Compound & Symmetry & Functional & Result & experiment \\
\hline
K2ZnSbH & P21/m & r2SCAN with spin–orbit coupling & spin splitting of the valence band 0.00 meV; VB spin-splitting coefficient α 0.00 eV Å; SOC-induced conduction-band spin splitting 0.00 meV; conduction-band spin-splitting coefficient α 0.00 eV Å & - \\
C7H6ClFN2S & No. 2 & r2SCAN+rVV10 & H–N nearest-neighbor distance 1.01 Å; C–H nearest-neighbor distance 1.08 Å; C–N nearest-neighbor distance 1.33 Å; C–F nearest-neighbor distance 1.34 Å; minimum C–C interatomic distance 1.38 Å; C–S nearest-neighbor distance 1.70 Å & - \\
ZnInBi & No. 216 & r2SCAN+rVV10 & real part of the dielectric function at 633 nm -15; imaginary part of the dielectric function at 633 nm 23 & - \\
Y3Au3Zn8 & C2/m & DFT (r2SCAN) & bandwidth of hyperbolic dispersion 0.00 eV; interband ε_2 averaged over 800–2500 nm 48 & - \\
CaLaMg4Pt2 & No. 38 & DFT (r2SCAN) & CIE 1976 lightness 81; colour parameter a* 0.00; CIELAB b* 6; chroma C* 6 & - \\
K3NaOs2O9 & No. 194 & DFT (r2SCAN) & volume-specific absorption cross-section σ_abs/V of a small sphere in H₂O (400–700 nm) 3.0 μm²/μm³; volume-specific absorption cross-section σ_abs/V of a small sphere in H₂O (700–1350 nm) 8.4 μm²/μm³ & - \\
NaTlRaO3 & C2/c & DFT (r2SCAN) & average atomic basin volume of sodium from Bader analysis 8.3 Å^3; average atomic basin volume of thallium from Bader analysis 18.1 Å^3; average atomic basin volume of radium from Bader analysis 27.5 Å^3; average atomic basin volume of oxygen from Bader analysis 16.0 Å^3 & - \\
PdAu8Al6 & No. 148 & DFT (r2SCAN) & Pd 4d partial density of states at the Fermi level per eV per Pd atom 0.24; Au 5d partial density of states at the Fermi level per eV per Au atom 0.099; Al 3p partial density of states at the Fermi level per eV per Al atom 0.36 & - \\
trigonal GST-225 & - & r2SCAN+rVV10 shifted to the HSE06 gap & zero-frequency electronic refractive index 6.66; clamped-ion dielectric permittivity ε(∞) 44.4; 589 nm refractive index 5.05; long-wavelength birefringence 0.519; refractive-index anisotropy at 589 nm 0.079; E_onset (direct absorption, α = 1/μm) 0.62 eV & Ge2Sb2Te5 (alloy, Fm-3m): electronic permittivity = 37.1 (film, FTIR reflectance and ellipsometry); Ge2Sb2Te5 (hexagonal, P-3m1): refractive index = 3.9 (film, at 650 nm) \\
Ce3O4Br & No. 63 & r2SCAN+U & effective electron mass in the a direction 0.70 mₑ; m_e*[001] 1.1 mₑ; b-axis electron effective mass 1.9 mₑ & - \\
CaSn4Se5 & Immm & r2SCAN shifted to the HSE06 gap with spin–orbit coupling & n_a(589 nm) 4.55; n (E ∥ b, λ = 589 nm) 4.94; real part of the refractive index for E ∥ c at 589 nm 4.98 & - \\
C14 CaAl2 & P63/mmc & DFT (r2SCAN) & mean Bader effective charge Q_B of Ca 1.27 e; mean Bader effective charge Q_B of Al -0.63 e & - \\
Ti2Te3 & No. 163 & hybrid DFT (HSE06) & maximum absolute site-projected moment within Ti spheres 0.89 μB & - \\
ScZnSb2 & No. 8 & DFT (r2SCAN) & real part of the dielectric function at 633 nm -1.0; imaginary part of the dielectric function at 633 nm 22 & - \\
Sr3Y4S8 & C2/m & r2SCAN+rVV10 & DOS at E_F 0.24 per eV per atom & - \\
Gd2O2(CN2) & P-3m1 & DFT (r2SCAN) & effective mass of electrons 6.40 mₑ & - \\